DFT (PBEsol) run on Si4CSn3 (Pm), uniaxial strain ∥ [100]: +2.4% finished: volume = 21.8 Å³ per atom
PBE+U run on Mg2CoV2O8 (Cmce) finished: volume = 11.5 Å³ per atom
r2SCAN meta-GGA run on TaVN2 (Amm2) finished: volume = 9.8 Å³ per atom
PBEsol+D3(BJ) run on AlGa2PAs2 (I-4m2), -2.4% biaxial strain parallel to (100) finished: volume = 21.0 Å³ per atom
DFT (PBE) run on Bi2RuAlO6 (I4/m) finished: volume = 11.8 Å³ per atom
DFT (PBE) run on InP (P6_3/mmc) finished: volume = 21.6 Å³ per atom; vs measured: InP (F-43m): volume = 25.27 Å³/atom (diffraction)
DFT (PBEsol) run on PtFe2Co (P4/mmm) (remark: not the ground state) finished: volume = 12.0 Å³ per atom
PBE+U run on Ba3Cr2MnO9 (C2) finished: volume = 13.6 Å³ per atom
PET-MAD-S 1.6 (machine-learned potential) run on SnNiCuAg (F-43m), +0.5% biaxial strain parallel to (001) finished: volume = 15.0 Å³ per atom
PET-OMat-S (machine-learned potential) run on monoclinic Li2CO3, -0.75% biaxial strain parallel to (100) finished: volume = 10.0 Å³ per atom; vs measured: unstrained Li2CO3 (C2/c): volume = 9.88 Å³/atom (diffraction)
MACE-MPA-0+D3(BJ) (machine-learned potential) run on SiO2 (P6_222) finished: volume = 13.8 Å³ per atom; vs measured: volume = 13.23 Å³/atom (diffraction)
PET-OMat-S (machine-learned potential) run on Ge5Si7 (P3m1), -1% biaxial strain parallel to (10-10) finished: volume = 21.4 Å³ per atom
SevenNet-l3i5 (machine-learned potential) run on YLaNa2O4 (C2/m) finished: volume = 15.4 Å³ per atom
PBE+D3 run on ZnSnO2 (P4mm), under an applied pressure of 2 GPa finished: volume = 14.8 Å³ per atom
DFT-LDA run on 3R-WS2, under an applied pressure of 1 GPa finished: volume = 16.8 Å³ per atom; vs measured: WS2 (R3m) at ambient pressure: volume = 17.74 Å³/atom (diffraction)
MACE-MPA-0 (machine-learned potential) run on TaPb2LuO6 (R3) finished: volume = 15.6 Å³ per atom